First-principles data

Task: estimate the HSE06 result for Lu2V2O7 in Fd-3m (at the lattice parameters of Lu2Zr2O7).
Answer: magnetic moment 0.18 μB/atom
When Lu2V2O7 (Fd-3m) is measured, the net moment is 0.176 μB/atom (at 5 K, by magnetisation measurements, on a polycrystal).